DFT results

Calculations on Al2Mg6Sr (space group No. 123) (ε_biax = +0.75% in the (001) plane) with N12-SX yield a density of states within about 0.2 eV of the Fermi level of 0.301 states/eV per atom.

With DFT (LDA), we obtain for CoSrZn3 (space group No. 221) (under an applied pressure of 15 GPa) a density of states within about 0.2 eV of the Fermi level of 0.408 states/eV per atom.

With MS-B86bl, we obtain for Ru3V2Y (space group No. 123) (lattice fixed to that of YNb2Ru3) a density of states within about 0.2 eV of the Fermi level of 0.856 states/eV per atom.

Calculations on CGe3 (space group No. 44) with r2SCAN+rVV10 yield a lattice constant a of 3.568 Å, a lattice constant b of 12.01 Å, a lattice constant c of 6.295 Å, a density of 5.659 g/cm³ and a mean distance to the nearest neighbour of 2.019 Å.

Calculations on Pt2ZnIn2 (space group P-3m1) (at 8 GPa) with rVV10 yield a calculated band gap of 0.00 eV.

Calculations on AuInPd4 (space group No. 65) with r2SCAN+rVV10 yield a volume of 15.8 Å³/atom.

With DFT-PBEsol, we obtain for delafossite AgGaO2 (space group No. 166) (+2.25% equibiaxial strain in (0001), other strain components zero) a hole mass (harmonic mean over directions) of 0.854 m_e, an energy relative to the unstrained cell of 11.18 meV/atom and a mean in-plane stress, positive in tension of 6.706 GPa.

Calculations on AuO6ScSr2 (space group No. 225) (under an applied pressure of 9 GPa) with DFT (LDA) (remark: doubtful) yield a hole mass (harmonic mean over directions) of 2.131 m_e.

Calculations on AgMnTe2Tl (space group No. 22) (under an applied pressure of 2 GPa) with DFT-PBEsol yield a net moment of 0.00 μB/atom.

Calculations on Rb2MgGeS4 (space group I-42m) with PET-MAD-S 1.6 (machine-learned potential) yield a volume of 26.1 Å³/atom.

Calculations on Ga2MgN4Sn (space group No. 25) with DFT-r2SCAN yield an elastic Debye temperature of 548.5 K.

With DFT-PBEsol, we obtain for LiAu5 (space group P2/m) (on the lattice of CuAu5) a mean distance to the nearest neighbour of 2.809 Å and a mean distance from the Li site to its 12 nearest neighbours of 2.829 Å.

With HISS, we obtain for Pt5Sn2 (space group No. 123) an elastic constant C33 of 254.8 GPa, an elastic constant C44 of 96.74 GPa, a Poisson's ratio (Hill average) of 0.341, a longitudinal speed of sound in a polycrystal of 4.245 km/s, a transverse speed of sound in a polycrystal of 2.084 km/s and an elastic Debye temperature of 269.7 K.

Experiment gives unstrained Lu (P63/mmc) a volume of 29.69 Å³/atom (diffraction). With DFT-HSE06, we obtain for hcp Lu (-1.5% [11-20] uniaxial strain) a volume of 30.4 Å³/atom.

With OFR2, we obtain for CaFeO6Sb2 (space group No. 146) (remark: doubtful: it includes the strain energy of another functional's geometry) an energy of formation of -1.61 eV/atom.

With HSE06+D3(BJ), we obtain for C4H5F2NO2 (space group P21/c) a mean electron mass of 2.38 m_e.

With rev-vdW-DF2, we obtain for GeSSe (space group No. 3) (remark: doubtful: it relaxed to a cell whose proportions differ from the given one's by over 8%) an energy of formation of -0.27 eV/atom.

With DFT-HSE06, we obtain for GeSi5 (space group No. 13) (ε_biax = +1% in the (001) plane) a longest distance from Ge to its first shell of neighbours of 2.410 Å and a strain normal to the (001) plane of -0.734 %.

With DFT (LDA), we obtain for Zr4SSe6Te (space group P3m1) a density of states within about 0.4 eV of the Fermi level of 0.223 states/eV per atom.

With PBEsol+DMFT, we obtain for Fe6MnPd (space group No. 25) a largest lasting moment of a d shell in the paramagnet of 3.401 μB and a largest instantaneous moment of a d shell of 3.596 μB.

With DFT-r2SCAN, we obtain for AgCu21Ir2 (space group No. 10) a lattice constant a of 4.406 Å, a lattice constant b of 10.34 Å, a lattice constant c of 6.325 Å, a density of 10.54 g/cm³, a mean distance to the nearest neighbour of 2.516 Å and a β of the conventional cell of 92.48 °.

With DFT-HSE06, we obtain for Al4Ni (space group No. 87) (ε_biax = +2.4% in the (001) plane) a volume of 14.8 Å³/atom.

With DFT-r2SCAN, we obtain for F6NaTa (space group No. 132) (strained +2.25% in shear between [001] and [110]) a hole mass (harmonic mean over directions) of 4.547 m_e, an energy relative to the unstrained cell of 0.044 meV/atom and a shear stress of 0.049 GPa.

With EAM (force field), we obtain for Al3NiTi (space group No. 156) a lowest optical phonon at the zone centre (negative if imaginary) of 100.5 cm⁻¹.